First-principles data

Task: estimate the rSCAN result for ordered GeSe0.75S0.25 [Pm-3m, no. 221].
Answer: formation energy -0.14 eV/atom

Q: What does MACE-MPA-0 (machine-learned potential) give for PdCuSnBi [P3m1, no. 156]?
A: The formation energy is -0.19 eV/atom.

Q: What does r2SCAN+D3(BJ) give for HfPtSe4 [C2/m, no. 12]?
A: The formation energy is -0.91 eV/atom.

Task: estimate the GGA-PBE result for LaGe [Pnma] (remark: doubtful: it includes the strain energy of another functional's geometry).
Answer: formation energy -0.84 eV/atom

Task: estimate the PBE+D3 result for BiInSe2Te [R3m] (remark: doubtful: it includes the strain energy of another functional's geometry).
Answer: formation energy -0.37 eV/atom

Task: estimate the LDA result for TaMoS3Te [P3m1, no. 156] (remark: doubtful: it includes the strain energy of another functional's geometry).
Answer: formation energy -0.94 eV/atom

Task: estimate the SCAN result for TaWCN [Pmm2, no. 25] (remark: doubtful: it includes the strain energy of another functional's geometry).
Answer: formation energy -0.57 eV/atom

Task: estimate the r²SCAN result for ordered Ge0.25Si0.75O2 [P321, no. 150].
Answer: formation energy -2.68 eV/atom

Task: estimate the GGA-PBEsol result for PtCu2Al [P2/m, no. 10].
Answer: formation energy -0.42 eV/atom

Q: What does GGA-PBE give for GeTi2O6 [C222, no. 21]?
A: The formation energy is -2.51 eV/atom.

Q: What does GGA-PBE give for LN (LiNbO3) [Cmcm, no. 63]?
A: The formation energy is -2.51 eV/atom.
In experiments on LiNbO3 (hexagonal, R3c), the formation enthalpy is -1365.2 kJ/mol, or -2.8299 eV/atom (298 K).

Task: estimate the LDA result for Pb3ZrTi2O9 [P4/mmm, no. 123].
Answer: formation energy -2.69 eV/atom

Task: estimate the optB88-vdW result for HfV3O8 [Pmmm, no. 47] (remark: doubtful: it includes the strain energy of another functional's geometry).
Answer: formation energy -2.99 eV/atom

Task: estimate the PBE+D3(BJ) result for WMo2VS8 [P-6m2, no. 187].
Answer: formation energy -0.99 eV/atom

Q: What does PW91 give for TaW4Ti3 [Cmmm]?
A: The formation energy is 0.00 eV/atom.

Q: What does MACE-MPA-0+D3(BJ) (machine-learned potential) give for SrPbTi2O6 [P4/mmm, no. 123]?
A: The formation energy is -2.95 eV/atom.

Q: What does GGA-PBE give for Co3Bi2P2 [C2/m, no. 12]?
A: The formation energy is -0.06 eV/atom.

Q: What does PET-OMAD-S (machine-learned potential) give for Y2ScInN4 [P4mm]?
A: The formation energy is -1.38 eV/atom.

Task: estimate the GGA-PBEsol result for ScAl3C3 [P-6m2, no. 187].
Answer: formation energy 0.27 eV/atom

Q: What does GGA-PBEsol give for BaCaSi4 [P-3m1]?
A: The formation energy is -0.41 eV/atom.

Task: estimate the LDA result for AlBNP [R3m] (remark: doubtful: it includes the strain energy of another functional's geometry).
Answer: formation energy -0.51 eV/atom

Q: What does GGA-PBE give for MgSiN2 [P3m1]?
A: The formation energy is -0.80 eV/atom.

Task: estimate the SevenNet-l3i5 (machine-learned potential) result for BiSbTe3 [C2, no. 5] (remark: doubtful: it relaxed to a cell whose proportions differ from the given one's by over 8%).
Answer: formation energy -0.09 eV/atom

Q: What does LAK give for Ag3Se2 [P-421m, no. 113] (remark: doubtful: it includes the strain energy of another functional's geometry)?
A: The formation energy is -0.08 eV/atom.

Task: estimate the PBE+U result for Li5FeTi6O16 [Pm, no. 6].
Answer: formation energy -3.05 eV/atom

Task: estimate the r²SCAN result for KOsCa2O6 [Fm-3m, no. 225].
Answer: formation energy -1.75 eV/atom

Q: What does r2SCAN+rVV10 give for TaWS3Te [P3m1]?
A: The formation energy is -0.87 eV/atom.

Q: What does GGA-PBE give for monteponite (cadmium(II) oxide)?
A: The formation energy is -1.02 eV/atom.
In experiments on CdO (Fm-3m), the formation enthalpy is -258.4 kJ/mol (298 K, Kubaschewski thermochemical tables).

Q: What does r²SCAN give for WPI [P-6m2, no. 187] (remark: doubtful: it includes the strain energy of another functional's geometry)?
A: The formation energy is 0.40 eV/atom.

Q: What does revPBE give for SnSiO3 [Pm-3m, no. 221]?
A: The formation energy is -1.55 eV/atom.

Q: What does PET-OMat-S (machine-learned potential) give for ordered Al0.25Sc0.75N [Pmmm, no. 47]?
A: The formation energy is -1.71 eV/atom.

Q: What does SevenNet-0 (machine-learned potential) give for HfSi2O6 [C222, no. 21]?
A: The formation energy is -3.01 eV/atom.